## Y2Au5P2 (P4/mmm)
WC results
computed energy band gap: 0.0 eV

## RbCd2Zn2As3 (P-4m2)
r2SCAN results
average electron effective mass: 0.22 m_0

## Cr2PdTe6 (P-31m), at 8 GPa
HSE06 results
computed energy band gap: 0.0 eV

## Lu2SnO (P4/nmm), +4.5% uniaxial strain along [110], other dimensions held
SevenNet-l3i5 (machine-learned potential) results
energy difference ΔE with respect to the unstrained lattice: 21.57 meV/atom
axial stress under uniaxial loading (tensile positive): 7.228 GPa

## BaSn3S4 (Cmmm), on the lattice of BaPb3S4
PET-OMat-S (machine-learned potential) results
isotropic shear modulus μ (Hill approximation): 23.00 GPa
Hill-averaged Young's modulus: 58.04 GPa
isotropic Poisson ratio (VRH): 0.262
aggregate compressional wave velocity VP: 3.983 km/s
polycrystalline transverse sound velocity: 2.262 km/s
Debye temperature ΘD from the average sound velocity: 244.5 K

## Cd4HgZnTe6 (P3m1)
SG4 results
formation enthalpy: -0.3 eV atom⁻¹

## Zn2Cd2SSe3 (P-421m), on the lattice of Mg2Zn2SSe3
WC results
strong optical absorption onset E_onset at 10 μm⁻¹: 2.632 eV
R at 589 nm: 24.20 %
refractive index n (λ = 589 nm): 2.909
extinction coefficient k at 589 nm: 0.266
refractive index n (λ = 193 nm): 1.959
extinction coefficient k at 193 nm: 1.837

## C (I4/mmm)
r²SCAN+D3(BJ) results
theoretical density: 2.751 g cm⁻³
mean nearest-neighbor separation: 1.485 Å
lattice parameter a: 1.793 Å
lattice parameter c: 9.023 Å
average distance from the C site to its first coordination shell: 1.485 Å
experiment: C (graphite, P63/mmc): density 2.27 g/cm³

## YScN2 (C2/m)
PBEsol results
formation enthalpy: -1.9 eV atom⁻¹

## β-TeO2 (Pbca), -4.5% biaxial strain in the (001) plane
AK13 results
computed lowest direct bandgap: 2.930 eV
experiment: unstrained TeO2 (Pbca): optical gap 3.7 eV (optical absorption)

## normal spinel MgAl2O4, -1.5% biaxial strain in the (110) plane, other dimensions held
TASK results
computed energy band gap: 8.2 eV

## RhCu5 (Cmmm)
PET-OMat-S (machine-learned potential) results
V/N: 12 A^3/atom

## GaAl4As5 (I-4m2), +1% uniaxial strain along [110]
PBEsol results
computed energy band gap: 1.3 eV

## RuRh4Ni (Amm2)
SevenNet-l3i5 (machine-learned potential) results
isotropic shear modulus μ (Hill approximation): 70.00 GPa
Hill-averaged Young's modulus: 191.2 GPa
isotropic Poisson ratio (VRH): 0.366
aggregate compressional wave velocity VP: 5.385 km/s
polycrystalline transverse sound velocity: 2.476 km/s
Debye temperature ΘD from the average sound velocity: 345.9 K

## MgAlInSiO6 (R3)
r2SCAN results
hole effective mass mh* harmonically averaged over directions: 2.086 m_0

## Nb3W5 (Im-3m), -2.4% biaxial strain in the (001) plane
PBEsol+DMFT results
largest long-lived d-shell local moment in the paramagnetic state: 0.047 μB
maximum instantaneous local moment of a d shell: 1.697 μB
mass enhancement factor: 1.024

## Rh3PtCu4 (P2/m)
r2SCAN results
average Rh-site bond length (12 nearest neighbors): 2.652 Å

## HfSnZnN (Cmcm)
r²SCAN+rVV10 results
formation enthalpy: -0.3 eV atom⁻¹

## LaAu7O12 (Im-3)
AM05 results
computed energy band gap: 0.0 eV

## TaNbTe4 (R3m)
LDA results
electronic density of states near the Fermi level (within about 0.2 eV): 0.665 states/eV per atom

## spinel Mg2GeO4
PBE0 results
computed energy band gap: 5.9 eV
experiment: Mg2GeO4 (spinel, Fd-3m): optical gap 5.1 eV (film, spectroscopic ellipsometry)

## AgSe2O5 (C2/c)
r²SCAN+D3(BJ) results
V/N: 15 A^3/atom

## PdCoAu6 (I4/mmm)
PBEsol+DMFT results
largest long-lived d-shell local moment in the paramagnetic state: 1.847 μB
maximum instantaneous local moment of a d shell: 1.946 μB

## Sc4RhCo2Cd (R-3m)
r2SCAN results
electronic density of states near the Fermi level (within about 0.2 eV): 0.663 states/eV per atom
spin polarization P close to the Fermi level: -7.25 %
largest atomic spin magnetic moment: 1.528 μB